## HfTiO4 (I41/a)
r2SCAN results
formation energy: -3.54 eV/atom
measured: HfTiO4 (orthorhombic alpha-PbO2 type, disordered, Pbcn): formation enthalpy = -3.513 eV/atom (powder, 298 K, oxide-melt solution calorimetry with tabulated oxide enthalpies)

## Ba$_5$Pb$_3$ (I4/mcm)
r2SCAN results
formation energy: -0.74 eV/atom

## HgZrF6 (Fm-3m)
r2SCAN results
formation energy: -3.08 eV/atom

## Y$_6$AgS$_5$ (C2/m)
r2SCAN results
formation energy: -1.92 eV/atom

## HfPd$_7$Au$_4$ (P$\bar{1}$)
r2SCAN results
formation energy: -0.36 eV/atom

## FrSbCl$_4$ (C2/m)
r²SCAN+rVV10 results
formation energy: -1.55 eV/atom

## MnNi$_5$ (P$\bar{6}$2m)
r2SCAN results
formation energy: -0.07 eV/atom

## Ba6Co25S27 (P-1)
r2SCAN results
formation energy: -0.81 eV/atom

## Ti4IrZn (C2/m)
r2SCAN results
formation energy: -0.47 eV/atom

## YCuAgSi2 (I-4m2)
r2SCAN results
formation energy: -0.49 eV/atom

## Sr3Mg3Ag8 (Immm)
r2SCAN results
formation energy: -0.21 eV/atom

## Mo5Cr3 (Cmmm)
r2SCAN results
formation energy: 0.16 eV/atom

## C16H12N2O5Pb (C2/c)
r²SCAN+rVV10 results
formation energy: -0.30 eV/atom

## LaNi$_4$Sb$_2$ (P4$_2$/mnm)
r2SCAN results
formation energy: -0.38 eV/atom

## Cu$_4$Au$_3$Zn$_4$ (Immm)
r2SCAN results
formation energy: -0.08 eV/atom

## Tl$_3$(SO$_4$)F (P$\bar{4}$3m)
r2SCAN results
formation energy: -1.46 eV/atom

## SrSc$_2$S$_4$ (Cmcm)
r2SCAN results
formation energy: -2.29 eV/atom

## Ta$_2$RhPt (P4/mmm)
r2SCAN results
formation energy: -0.63 eV/atom

## LaTa$_2$Ru$_2$ (I4/mmm)
r2SCAN results
formation energy: -0.29 eV/atom

## EuNiGeSi (Cmcm)
r2SCAN results
formation energy: -0.71 eV/atom

## TlCeCr$_2$O$_8$ (C2/m)
r²SCAN+U results
formation energy: -2.12 eV/atom

## CoRh$_2$Ir (I$\bar{4}$m2)
r2SCAN results
formation energy: 0.00 eV/atom

## CaPu(PO$_4$)$_2$ (C2/m)
r²SCAN+U results
formation energy: -3.04 eV/atom

## MgNbAu$_2$ (P4/mmm)
r2SCAN results
formation energy: -0.33 eV/atom